Ge3Si3N8 (P-6), -1.5% biaxial strain in the (0001) plane
functional: GGA-PBE
mean electron effective mass: 0.37 m_e

Cd3Sn2CuO6 (P4mm)
functional: GGA-PBEsol
computed band gap: 0.00 eV

rhombohedral AgMo (R3̄m, no. 166)
functional: GGA-PBEsol
density: 10.70 g/cm³
mean distance to the nearest neighbour: 2.737 Å
lattice constant a: 2.737 Å
lattice constant c: 14.63 Å
mean distance from the Ag site to its 12 nearest neighbours: 2.821 Å

cubic Ag (Fm3̄m, no. 225)
functional: GFN1-xTB (tight binding)
volume: 18.9 Å³/atom
lab value: volume 16.87 Å³/atom (diffraction)

AlPd₅I₂, 2D slab, +1.5% uniaxial strain in its plane, at right angles to a shortest lattice vector, other dimensions held
functional: GGA-PBEsol
lowest optical phonon at the zone centre (negative if imaginary): 59.48 cm⁻¹

rhombohedral BiSnSbSe₄ (R3m, no. 160)
functional: LDA
remark: doubtful: the gap is so narrow that the bands may be crossed or inverted
computed band gap: 0.05 eV

trigonal ordered ZnS₀.₅Se₀.₅ (P3m1, no. 156), -0.5% uniaxial strain along [0001]
functional: GGA-PBEsol
volume: 20.7 Å³/atom

trigonal ordered In₀.₅Al₀.₅P₀.₅As₀.₅ (P3m1, no. 156)
functional: GGA-PBE
remark: without LO-TO splitting
highest zone-center phonon frequency: 362 cm-1

orthorhombic NbZrGe₂ (Immm, no. 71)
functional: MACE-MPA-0 (machine-learned potential)
formation energy: -0.43 eV/atom

zinc-blende GaP
functional: GW (G0W0 from PBE)
computed smallest direct gap: 2.334 eV
lab value: smallest direct gap 2.78 eV (E0 end point of the alloy series)

orthorhombic VHfSiGe (Pmm2, no. 25), +2.4% biaxial strain in the (001) plane
functional: PET-MAD-S 1.6 (machine-learned potential)
remark: doubtful: it relaxed to a cell whose proportions differ from the given one's by over 8%
volume: 16.4 Å³/atom

rock-salt YBi (Fm-3m)
functional: GGA-PBE
remark: without LO-TO splitting
highest zone-center phonon frequency: 138 cm-1